{"formula": "Nb3MoRu5Co3", "sg": "Pmm2", "xc": "PBE", "average volume per atom [Å³ per atom]": 14.1}
{"formula": "InAl2Sb3", "sg": "P3m1", "xc": "PBE", "calculated band gap Eg [eV]": 0.85}
{"formula": "alpha-silver difluoride", "case": "(001) in-plane biaxial strain of +1%", "xc": "optB88-vdW", "half-trace of the in-plane stress tensor (compression negative) [GPa]": 1.301}
{"formula": "aluminium antimonide", "xc": "WC", "calculated band gap Eg [eV]": 1.17, "observed": "band gap = 1.68 eV (27 K)"}
{"formula": "In3Al2P2Sb3", "sg": "Imm2", "xc": "r2SCAN", "remark": "doubtful: it includes the strain energy of another functional's geometry", "enthalpy of formation [eV/atom]": -0.28}
{"formula": "HfNi2Si2", "sg": "I4/mmm", "xc": "PET-OMAD-S (machine-learned potential)", "average volume per atom [Å³ per atom]": 13.3}
{"formula": "delafossite copper indium oxide", "case": "(11-20) in-plane biaxial strain of +0.8%", "xc": "PBEsol+D3", "E(ε) − E(0) [meV/atom]": 1.417, "half-trace of the in-plane stress tensor (compression negative) [GPa]": 2.042}
{"formula": "FeCoNi", "sg": "I4mm", "xc": "LDA", "net spin moment [Bohr magnetons per atom]": 1.57, "observed": "Fe0.333Co0.333Ni0.333 (alloy, Fm-3m): saturation moment per atom = 1.702 μB (5 K, SQUID magnetometry)"}